{"formula": "tetragonal Ga8HfNi10Zn", "sg": "I4/m", "xc": "r²SCAN", "volume [Å³ per atom]": 12.3}
{"formula": "monoclinic BeN2Th", "sg": "P21/c", "xc": "r²SCAN", "volume [Å³ per atom]": 12.3}
{"formula": "Hf10CoSb5", "sg": "I422", "xc": "r²SCAN", "volume [Å³ per atom]": 20.8}
{"formula": "trigonal Cs17LiPr18S36", "sg": "P3m1", "xc": "HSEsol", "volume [Å³ per atom]": 30.7}
{"formula": "orthorhombic B5InMo5", "sg": "Cmcm", "xc": "r²SCAN", "volume [Å³ per atom]": 11.6}
{"formula": "cubic HgLaPt4", "sg": "F-43m", "xc": "r²SCAN", "volume [Å³ per atom]": 18.9}
{"formula": "orthorhombic BaCu2O4", "sg": "Imma", "xc": "r2SCAN+U", "volume [Å³ per atom]": 15.7}
{"formula": "monoclinic Cu2Se3Si", "sg": "Cc", "xc": "r²SCAN", "volume [Å³ per atom]": 20.7}
{"formula": "tetragonal Al2Cu3Hg2", "sg": "I4/mmm", "xc": "r²SCAN", "volume [Å³ per atom]": 15.8}
{"formula": "triclinic Ag2CrGe8Te11", "sg": "P1", "xc": "r²SCAN", "volume [Å³ per atom]": 26.4}
{"formula": "NiIrPt", "sg": "P-3m1", "xc": "LDA", "volume [Å³ per atom]": 13.1}
{"formula": "HgTe", "sg": "P6222", "xc": "r2SCAN+rVV10", "volume [Å³ per atom]": 31.0, "measured": "HgTe (F-43m): volume = 33.85 Å³/atom (diffraction)"}
{"formula": "orthorhombic K2BeF4 (potassium tetrafluoroberyllate)", "sg": "Pnma", "xc": "GGA-PBEsol", "volume [Å³ per atom]": 14.5, "measured": "volume = 14.41 Å³/atom (diffraction)"}
{"formula": "tetragonal C4SrTa4", "sg": "I4/m", "xc": "GGA-PBEsol", "volume [Å³ per atom]": 13.8}
{"formula": "trigonal N9Sc5Zn6", "sg": "P-3m1", "xc": "r²SCAN", "volume [Å³ per atom]": 11.4}
{"formula": "Ruddlesden–Popper bilayer strontium ruthenate", "sg": "Ccce", "xc": "r²SCAN", "volume [Å³ per atom]": 13.1, "measured": "Sr3Ru2O7 (I4/mmm): volume = 12.96 Å³/atom (diffraction)"}
{"formula": "Na2Mg5B4N8", "sg": "C222", "xc": "r²SCAN", "volume [Å³ per atom]": 15.0}
{"formula": "hexagonal C2SiTa3", "sg": "P63/mmc", "xc": "r²SCAN", "volume [Å³ per atom]": 12.8}
{"formula": "orthorhombic Ca5Sn2Te8", "sg": "Immm", "xc": "r²SCAN", "volume [Å³ per atom]": 34.3}
{"formula": "orthorhombic Sb3TaZr5", "sg": "Immm", "xc": "r²SCAN", "volume [Å³ per atom]": 22.2}
{"formula": "triclinic O6Ti2Zr", "sg": "P1", "xc": "HSE", "volume [Å³ per atom]": 10.8}
{"formula": "Ba2LaAlO5", "sg": "Fmmm", "xc": "r2SCAN+rVV10", "volume [Å³ per atom]": 15.6}
{"formula": "rhombohedral In2Mg12Se13Te13Zn12", "sg": "R3", "xc": "HSEsol", "volume [Å³ per atom]": 27.6}
{"formula": "Ta8Pt2C7", "sg": "P-3m1", "xc": "GGA-PBEsol", "volume [Å³ per atom]": 12.0}
{"formula": "tetragonal Cu4Ga3NiTe8", "sg": "P-4", "xc": "r²SCAN", "volume [Å³ per atom]": 26.6}
{"formula": "kesterite BeCu2S4Sn", "xc": "HSE", "volume [Å³ per atom]": 18.6}
{"formula": "GaTaO4", "sg": "I41md", "xc": "HSE", "volume [Å³ per atom]": 10.8}
{"formula": "AlB2-type chromium diboride", "xc": "GGA-PBEsol", "volume [Å³ per atom]": 7.5, "measured": "volume = 7.82 Å³/atom (diffraction)"}
{"formula": "hexagonal GdS36W17", "sg": "P-6m2", "xc": "r2SCAN+rVV10", "volume [Å³ per atom]": 18.4}
{"formula": "orthorhombic Cl4LuNa", "sg": "Pbcn", "xc": "r²SCAN", "volume [Å³ per atom]": 27.9}
{"formula": "triclinic Ga8O28OsTi7", "sg": "P1", "xc": "r²SCAN", "volume [Å³ per atom]": 12.5}
{"formula": "cubic Ge8Hf7Pt8Sc", "sg": "F-43m", "xc": "r²SCAN", "volume [Å³ per atom]": 19.3}